Computed values

## trigonal Zr<sub>6</sub>CO<sub>2</sub> (space group No. 162)
r2SCAN meta-GGA results
B<sub>0</sub>: 166 GPa

## hexagonal BaGa<sub>2</sub>O<sub>4</sub> (space group No. 173)
r2SCAN meta-GGA results
B<sub>0</sub>: 80 GPa

## orthorhombic TiO<sub>2</sub> (space group No. 59)
r2SCAN meta-GGA results
B<sub>0</sub>: 70 GPa
experiment: TiO2 (rutile, P42/mnm): bulk modulus 210 GPa (298 K)

## Li2CaN (space group P3m1)
r2SCAN meta-GGA results
B<sub>0</sub>: 30 GPa

## monoclinic GeTeO<sub>4</sub> (space group No. 11)
r2SCAN+rVV10 results
B<sub>0</sub>: 38 GPa

## B20 CoSi (space group No. 198)
r2SCAN meta-GGA results
B<sub>0</sub>: 247 GPa
experiment: bulk modulus 207 GPa

## Mg3Te2I2 (space group Pmn21)
r2SCAN+rVV10 results
B<sub>0</sub>: 20 GPa

## ScZr2N3 (space group P4/nmm)
r2SCAN meta-GGA results
B<sub>0</sub>: 248 GPa

## monoclinic TiCo<sub>4</sub>In<sub>11</sub> (space group No. 10)
r2SCAN meta-GGA results
B<sub>0</sub>: 84 GPa

## hexagonal Nd<sub>2</sub>YIn<sub>3</sub>O<sub>9</sub> (space group No. 185)
r2SCAN+rVV10 results
B<sub>0</sub>: 156 GPa

## tetragonal Tl<sub>9</sub>BiTe<sub>6</sub> (space group No. 87)
r2SCAN+rVV10 results
B<sub>0</sub>: 30 GPa

## rhombohedral Mg<sub>3</sub>VS<sub>4</sub> (space group No. 166)
r2SCAN+rVV10 results
B<sub>0</sub>: 85 GPa

## hexagonal LuTaN<sub>2</sub> (space group No. 194)
r2SCAN meta-GGA results
B<sub>0</sub>: 276 GPa

## cubic TlAl<sub>3</sub>Te<sub>5</sub> (space group No. 198)
r2SCAN meta-GGA results
B<sub>0</sub>: 30 GPa

## rhombohedral Li<sub>2</sub>Y<sub>2</sub>MgZr<sub>3</sub>N<sub>7</sub> (space group No. 160)
r2SCAN meta-GGA results
B<sub>0</sub>: 174 GPa

## tetragonal Mg<sub>3</sub>NiO<sub>4</sub> (space group No. 139)
r2SCAN+U+rVV10 results
B<sub>0</sub>: 181 GPa

## orthorhombic Rb<sub>2</sub>Ag<sub>5</sub>Au<sub>5</sub> (space group No. 47)
r2SCAN meta-GGA results
B<sub>0</sub>: 68 GPa

## monoclinic Cd<sub>3</sub>Ga<sub>2</sub>Si<sub>2</sub>As<sub>2</sub>P<sub>2</sub>S<sub>4</sub> (space group No. 7)
r2SCAN meta-GGA results
B<sub>0</sub>: 48 GPa

## Be3V2O8 (space group R3)
r2SCAN meta-GGA results
B<sub>0</sub>: 94 GPa

## Na4B5C5 (space group C2/m)
r2SCAN meta-GGA results
B<sub>0</sub>: 130 GPa

## tetragonal Hf<sub>2</sub>ReB<sub>2</sub> (space group No. 127)
DFT (PBEsol) results
B<sub>0</sub>: 248 GPa

## hexagonal Ti<sub>4</sub>TaN<sub>5</sub> (space group No. 194)
r2SCAN meta-GGA results
B<sub>0</sub>: 308 GPa

## ZnSe (space group Fm-3m)
r2SCAN meta-GGA results
B<sub>0</sub>: 81 GPa
experiment: ZnSe (zincblende, F-43m): bulk modulus 60 GPa

## monoclinic MnF<sub>2</sub> (space group No. 12)
r2SCAN+U results
B<sub>0</sub>: 95 GPa
experiment: MnF2 (rutile, P42/mnm): bulk modulus 89.44 GPa (293 K, adiabatic, Hill average of single-crystal constants, pulse ultrasonic)

## tetragonal Ra<sub>2</sub>PbTiO<sub>6</sub> (space group No. 99)
r2SCAN meta-GGA results
B<sub>0</sub>: 120 GPa

## tetragonal YIn<sub>4</sub>O<sub>6</sub> (space group No. 139)
r2SCAN meta-GGA results
B<sub>0</sub>: 105 GPa

## Zn2CsSb2 (space group I4/mmm, no. 139)
r2SCAN meta-GGA results
B<sub>0</sub>: 28 GPa

## Mg2ScS3 (space group P-3m1)
r2SCAN+rVV10 results
B<sub>0</sub>: 89 GPa

## hexagonal BaAg<sub>4</sub>Cd (space group No. 191)
DFT (PBEsol) results
B<sub>0</sub>: 55 GPa

## tetragonal Hg<sub>3</sub>Zn<sub>3</sub>Se<sub>2</sub>S<sub>4</sub> (space group No. 115)
r2SCAN meta-GGA results
B<sub>0</sub>: 64 GPa

## rhombohedral ZnP<sub>2</sub>N<sub>4</sub> (space group No. 148)
r2SCAN meta-GGA results
B<sub>0</sub>: 226 GPa

## MgCd3Se4 (space group P-43m)
r2SCAN meta-GGA results
B<sub>0</sub>: 51 GPa